Calculated properties

Crystal & Space group & System & Method & Remark & Result & lab value \\
\hline
BaInBO3F2 & P-62c & neutral indium monovacancy, 48-atom cell, from the pure elements & MACE-MPA-0 (machine-learned potential) & - & formation energy 4.48 eV & - \\
In4GaSb2As3 & Cm & - & DFT-r2SCAN & - & density 5.553 g/cm³; mean distance to the nearest neighbour 2.621 Å; lattice constant a 22.81 Å; lattice constant b 4.382 Å; lattice constant c 6.192 Å; β of the conventional cell 105.5 ° & - \\
ordered AgInSe1.5S0.5 & C2 & - & DFT-PBE & - & volume 27.9 Å³ per atom & - \\
Na2Mn2AsSb & P4mm & Cu substituting for Mn, 25% Cu & DFT-PBE & not the ground state & density of states within about 0.4 eV of the Fermi level 0.588 states/eV per atom; spin polarisation near the Fermi level -9.34 %; net spin moment of the cell 11.18 μB; largest spin moment on one atom 3.413 μB & - \\
HfCoIrSi2(110) surface & Cmme & 9.5 Å film & DFT-r2SCAN & - & density of states within about 0.2 eV of the Fermi level 0.448 states/eV per atom; spin polarisation near the Fermi level -7.77 %; largest spin moment on one atom 0.825 μB & - \\
K2Pb2Si2O7 & P-3 & - & DFT-PBE & - & shear modulus (Hill average) 21.35 GPa; Young's modulus (Hill average) 54.32 GPa; elastic constant C11 97.33 GPa; elastic constant C12 37.67 GPa; elastic constant C13 13.10 GPa & - \\
CoCu(11-20) surface & R-3m & 7.4 Å film & DFT-PBE & - & net magnetic moment 0.82 μB per atom & - \\
ordered Ge1.5Si1.5N4 & P-6 & silicon-site antimony, 1 in 6 & DFT-PBEsol & - & theoretical widest gap near the Fermi level 1.363 eV; theoretical gap between filled and empty levels 0.000 eV & - \\
PtNiAl3 & - & (11-20)-cut slab, about 8 Å thick, with Ru for the outermost Al & DFT-r2SCAN & - & net magnetic moment 0.08 μB per atom & - \\
MgLaGa & P31m & - & r2SCAN+rVV10 & - & density of states within about 0.4 eV of the Fermi level 0.423 states/eV per atom & - \\
2H-SnS2 & P-3m1 & Hf substituting for Sn, under -2.4% of biaxial strain in the (0001) plane, 1 in 9 & vdW-DF-C09 & - & theoretical widest gap near the Fermi level 1.056 eV; theoretical gap between filled and empty levels 1.056 eV & undoped SnS2 (P-3m1): band gap = 2.14 eV (300 K, optical absorption) \\
ordered Ta0.5Nb0.5As0.5P0.5(010) surface & Imm2 & 3.4 Å film & DFT-PBE & doubtful: the gap is so narrow that the bands may be crossed or inverted & theoretical band gap 0.10 eV & - \\
In5GaAs2P4 & P1 & - & HSE06+D3(BJ) & doubtful: it includes the strain energy of another functional's geometry & energy of mixing from Ga3AsP2 and In3AsP2 in the Cmc21 structure 6.391 meV/atom & - \\
CGeSi14 & P-42m & silicon-site arsenic (site 4 of 5), 1 in 28 & DFT-PBE & - & lattice constant a 5.387 Å; lattice constant c 10.59 Å; mean distance from the doped site to its nearest neighbour 2.227 Å; change in volume per atom 0.604 % & - \\
ordered Ga0.5Al0.5BN2 & Cm & gallium-site magnesium, 1 in 4 & DFT-r2SCAN & - & theoretical widest gap near the Fermi level 4.288 eV; theoretical gap between filled and empty levels 0.000 eV & - \\
ordered Al0.75In0.25N & P-43m & - & HSE06@PBE & - & theoretical widest gap near the Fermi level 3.732 eV; theoretical gap between filled and empty levels 3.732 eV & - \\
Zn4S3Se & P3m1 & (11-20) surface, 3.8 Å film & DFT-r2SCAN & - & surface energy 0.38 J/m² & - \\
CrSBr & Pmmn & two-dimensional (2D) nanosheet, 1 layer & DFT-r2SCAN & - & ionization potential 6.52 eV & - \\
YAl2N3 & P-3m1 & (10-10) surface, 8.1 Å film & SevenNet-l3i5 (machine-learned potential) & - & surface energy 2.25 J/m² & - \\
Ni & - & - & SCAN & - & net magnetic moment 0.78 μB per atom & saturation moment per atom = 0.62 μB (0 K) \\
B2 NiAl(110) surface & Pm-3m & 14.2 Å film & SevenNet-0 (machine-learned potential) & - & surface energy 1.07 J/m² & - \\
Ga2Al2SiO8(001) surface & C2/m & 14.9 Å film & DFT (LDA) & doubtful: it includes the strain energy of another functional's geometry & surface energy 2.03 J/m² & - \\
ordered MoS1.5Se0.5 & Pm & two-dimensional (2D) nanosheet, 1 layer & SevenNet-l3i5+D3(BJ) (machine-learned potential) & - & cleavage energy 0.53 J/m² & - \\
MgSiAs2(010) surface & Pna21 & 12.6 Å film & DFT-PBE & - & surface energy 0.50 J/m² & - \\
ordered KTa0.5Nb0.5O3 & Pm & oxygen-site phosphorus (site 5 of 6), 16.7% P & DFT-HSE06 & doubtful & net spin moment of the cell 0.333 μB; largest spin moment on one atom 0.142 μB & - \\
body-centered cubic Au(001) surface & - & 8.3 Å film & DFT-PBE & - & density of states within about 0.2 eV of the Fermi level 0.319 states/eV per atom & - \\
BaScGeSi & Amm2 & (010) surface, 6.4 Å film & DFT-PBE & - & theoretical band gap 0.00 eV & - \\
Cd4Se3S & P-43m & neutral Cd vacancy, 32-atom cell & DFT-r2SCAN & doubtful: the moment doesn't fit the electron count, so bands are partly filled on this k-mesh & net spin moment of the cell 0.889 μB; largest spin moment on one atom 0.127 μB & - \\
ordered InSb0.125P0.125As0.75 & Cm & - & DFT-PBEsol & doubtful: it includes the strain energy of another functional's geometry & formation energy -0.18 eV per atom & - \\
NaMg4Sc & F-43m & neutral Mg-on-Sc antisite, 24-atom cell, from the pure elements & PET-MAD-S 1.6 (machine-learned potential) & - & formation energy -0.27 eV & - \\
Hf2ZrW3N6 & P-6 & - & DFT-PBE & - & density of states within about 0.4 eV of the Fermi level 0.118 states/eV per atom & - \\
GeBiSbS4 & R3m & two-dimensional (2D) nanosheet, 1 layer & rev-vdW-DF2 & - & mean distance to the nearest neighbour 2.710 Å; height between the outermost atoms 9.744 Å; lattice constant a 3.922 Å & - \\